At the HSE06 level, Ag₂CdSiS₄(100) (I4̄2m, no. 121) (film thickness 13.8 Å) shows a calculated smallest direct gap of 1.708 eV. Measurements on bulk Ag2CdSiS4 (Pmn21) find a band gap of 2.56 eV (powder, diffuse reflectance).